formula & space group & system & theory & result & experiment \\
\hline
SnWS$_4$ & Imma, No. 74 & - & PBE & ΔH$_f$ -0.4 eV atom⁻¹ & - \\
Sn$_2$OF$_2$ & C2/m, No. 12 & biaxial ε$_∥$ = +1%, (001) plane & rev-vdW-DF2 & cell volume per atom 19 Å3/atom & unstrained Sn2OF2 (C2/m): volume 18.87 Å³/atom (diffraction) \\